crystal & space group & system & experimental value & method & remark & result \\
\hline
trigonal Hf$_3$TaNb$_2$N$_6$ & #156 & Zr-on-Hf substitution (Zr$_\text{Hf}$) (site 1 of 3), 1 in 12 & - & DFT-LDA & - & cell length a 3.016 angstrom; c lattice constant 16.29 angstrom; average of the 6 shortest interatomic distances from the doping site 2.225 angstrom; change in cell volume per atom 0.148 % \\
hexagonal Hf$_3$As$_2$S$_3$ & #189 & - & - & DFT (PBE) & - & cell length a 7.174 angstrom; c lattice constant 3.693 angstrom \\
tetragonal Au$_2$ZnSnTe$_4$ & #121 & Bi-on-Sn substitution (Bi$_\text{Sn}$), 1 in 4 & - & DFT (PBEsol) & - & cell length a 6.300 angstrom; c lattice constant 12.56 angstrom; average of the 4 shortest interatomic distances from the doping site 2.988 angstrom; change in cell volume per atom 0.878 % \\
rhombohedral Al$_6$O & #166 & Cl-on-O substitution (Cl$_\text{O}$), 25% Cl & - & r2SCAN meta-GGA & - & cell length a 7.336 angstrom; c lattice constant 19.20 angstrom; average of the 3 shortest interatomic distances from the doping site 2.760 angstrom; change in cell volume per atom -0.738 % \\
tetragonal BaCu$_2$PAs & #107 & Si-on-As substitution (Si$_\text{As}$), 1 in 5 & - & DFT (PBEsol) & - & cell length a 4.132 angstrom; c lattice constant 11.10 angstrom; average of the 4 shortest interatomic distances from the doping site 2.390 angstrom; change in cell volume per atom -1.826 % \\
VPtNi & Imm2 & - & - & DFT (PBE) & - & cell length a 2.687 angstrom; cell length b 3.660 angstrom; c lattice constant 8.020 angstrom; crystal density 12.83 g/cm3; mean nearest-neighbour distance 2.607 angstrom; shortest interatomic contact 2.596 angstrom \\
rutile-type silicon dioxide & - & N-on-O substitution (N$_\text{O}$), under -3.6% of biaxial strain in the (001) plane, 1 in 16 & - & DFT (PBE) & - & cell length a 4.081 angstrom; c lattice constant 2.762 angstrom; average of the 3 shortest interatomic distances from the doping site 1.790 angstrom; change in cell volume per atom 0.482 % \\
tetragonal Hf$_2$ZrCN$_2$ & #107 & Ti-on-Hf substitution (Ti$_\text{Hf}$) (next to 1 C and 5 N), 10% Ti & - & r2SCAN meta-GGA & - & cell length a 3.225 angstrom; c lattice constant 13.74 angstrom; average of the 6 shortest interatomic distances from the doping site 2.276 angstrom; change in cell volume per atom -0.808 % \\
2H-tungsten telluride & - & - & WTe2 (orthorhombic, Pmn21): density 9.51 g/cm³ & rev-vdW-DF2 & - & cell length a 3.540 angstrom; c lattice constant 14.17 angstrom; crystal density 9.480 g/cm3; mean nearest-neighbour distance 2.734 angstrom; average spacing between neighboring layers 7.085 angstrom \\
monoclinic InGaO$_3$ & #12 & - & - & DFT (PBE) & - & cell length a 13.21 angstrom; cell length b 3.268 angstrom; c lattice constant 6.093 angstrom; crystal density 6.000 g/cm3; mean nearest-neighbour distance 1.925 angstrom; conventional unit cell angle β 101.8 degrees \\
trigonal Mo$_2$SSe$_3$ & #156 & As-on-Se substitution (As$_\text{Se}$) (site 2 of 3), 1 in 12 & - & rev-vdW-DF2 & - & cell length a 3.281 angstrom; c lattice constant 12.62 angstrom; average of the 3 shortest interatomic distances from the doping site 2.562 angstrom; change in cell volume per atom -0.910 % \\
TiVO3 & R-3 & - & - & DFT (PBE) & not the ground state & cell length a 5.038 angstrom; c lattice constant 14.06 angstrom \\
monoclinic HfSeTe & #8 & - & - & PBE+D3(BJ) & - & cell length a 14.42 angstrom; cell length b 3.782 angstrom; c lattice constant 13.18 angstrom; crystal density 7.989 g/cm3; mean nearest-neighbour distance 2.729 angstrom; conventional unit cell angle β 117.0 degrees \\
monoclinic In$_3$Al$_2$PAs$_4$ & #8 & Se-on-As substitution (Se$_\text{As}$) (site 1 of 4), 1 in 12 & - & r2SCAN meta-GGA & - & cell length a 7.264 angstrom; cell length b 4.180 angstrom; c lattice constant 17.16 angstrom; average of the 4 shortest interatomic distances from the doping site 2.602 angstrom; change in cell volume per atom 0.685 % \\
monoclinic MnP$_2$SnS$_6$ & #5 & - & - & rev-vdW-DF2 & - & cell length a 6.302 angstrom; cell length b 10.96 angstrom; c lattice constant 6.785 angstrom; crystal density 3.178 g/cm3; mean nearest-neighbour distance 2.191 angstrom; conventional unit cell angle β 107.5 degrees \\
hexagonal WVO$_4$ & #187 & - & - & PBE+D3(BJ) & - & cell length a 2.793 angstrom; c lattice constant 9.788 angstrom \\
orthorhombic WMoGeSi$_3$ & #38 & - & - & DFT (PBEsol) & - & cell length a 4.565 angstrom; cell length b 4.563 angstrom; c lattice constant 7.914 angstrom; crystal density 8.797 g/cm3; mean nearest-neighbour distance 2.606 angstrom; shortest interatomic contact 2.583 angstrom \\
trigonal MgCd$_2$Zn$_3$O$_6$ & #156 & - & - & DFT (PBE) & - & cell length a 3.383 angstrom; c lattice constant 16.72 angstrom \\
rhombohedral Ta$_3$MoS$_6$ & #146 & - & - & DFT (PBEsol) & - & cell length a 5.690 angstrom; c lattice constant 18.35 angstrom \\
orthorhombic barium orthosilicate & #62 & - & a = 7.513, b = 5.772, c = 10.225 Å (diffraction, on the paper's own axes) & DFT (PBEsol) & - & cell length a 7.458 angstrom; cell length b 5.751 angstrom; c lattice constant 10.20 angstrom \\
trigonal CaAl$_2$Si$_2$ & #164 & - & a = 4.137, c = 7.131 Å (trigonal CaAl2Si2-type, 298 K, single crystal X-ray diffraction) & DFT (PBE) & - & cell length a 4.155 angstrom; c lattice constant 7.081 angstrom; crystal density 2.356 g/cm3; mean nearest-neighbour distance 2.619 angstrom; shortest interatomic contact 2.514 angstrom \\
Sr2RuSnO6 & I4/m & Ga substituting for Sn, 1 in 4 & - & DFT (PBEsol) & - & cell length a 5.547 angstrom; c lattice constant 8.061 angstrom; average of the 6 shortest interatomic distances from the doping site 2.004 angstrom; change in cell volume per atom -1.754 % \\
trigonal Al$_5$GaN$_6$ & #157 & - & - & DFT (PBEsol) & - & cell length a 5.409 angstrom; c lattice constant 5.025 angstrom; crystal density 3.764 g/cm3; mean nearest-neighbour distance 1.895 angstrom; shortest interatomic contact 1.885 angstrom \\
Si2N2O & Cmc21 & - & a = 8.891, b = 5.478, c = 4.83 Å (diffraction, on the paper's own axes) & DFT (PBE) & - & cell length a 8.964 angstrom; cell length b 5.547 angstrom; c lattice constant 4.896 angstrom \\
LiGeNbO5 & Pnma & - & a = 7.738, b = 6.706, c = 7.512 Å (diffraction, on the paper's own axes) & DFT (PBE) & - & cell length a 7.860 angstrom; cell length b 6.770 angstrom; c lattice constant 7.606 angstrom \\
trigonal In$_2$Ga$_2$Se$_3$Te & #156 & Cl-on-Se substitution (Cl$_\text{Se}$) (site 2 of 3), 16.7% Cl & - & r2SCAN+D3(BJ) & - & cell length a 3.939 angstrom; c lattice constant 16.71 angstrom; average of the 3 shortest interatomic distances from the doping site 2.818 angstrom; change in cell volume per atom -1.535 % \\
monoclinic B$_3$AlP$_2$As$_2$ & #8 & - & - & DFT (PBEsol) & - & cell length a 11.42 angstrom; cell length b 3.409 angstrom; c lattice constant 6.078 angstrom; crystal density 3.859 g/cm3; mean nearest-neighbour distance 2.055 angstrom; conventional unit cell angle β 99.52 degrees \\
orthorhombic copper aluminium diselenide (CuAlSe$_2$) & #38 & - & CuAlSe2 (chalcopyrite, I-42d): density 4.7 g/cm³ & rev-vdW-DF2 & - & cell length a 3.555 angstrom; cell length b 3.531 angstrom; c lattice constant 12.99 angstrom; crystal density 5.059 g/cm3; mean nearest-neighbour distance 2.496 angstrom; average spacing between neighboring layers 6.497 angstrom \\
K3SbTe4 & I-43m & P substituting for Te, 1 in 16 & - & DFT (PBEsol) & - & cell length a 8.357 angstrom; mean distance between the dopant and the closest atom 2.435 angstrom; change in cell volume per atom -1.561 % \\
orthorhombic VTi$_3$Si$_4$ & #47 & Ta-on-Ti substitution (Ta$_\text{Ti}$) (site 3 of 3), 1 in 12 & - & DFT (PBEsol) & - & cell length a 3.502 angstrom; cell length b 4.204 angstrom; c lattice constant 7.514 angstrom; average of the 12 shortest interatomic distances from the doping site 2.745 angstrom; change in cell volume per atom 0.563 % \\
orthorhombic AgCuNiSn & #25 & - & - & DFT (PBE) & - & cell length a 4.470 angstrom; cell length b 5.465 angstrom; c lattice constant 5.113 angstrom \\
orthorhombic Sn$_2$GeSiO$_8$ & #47 & Bi-on-Sn substitution (Bi$_\text{Sn}$) (site 2 of 2), 1 in 8 & - & DFT (PBE) & - & cell length a 3.054 angstrom; cell length b 6.460 angstrom; c lattice constant 6.625 angstrom; average of the 6 shortest interatomic distances from the doping site 2.188 angstrom; change in cell volume per atom 1.903 % \\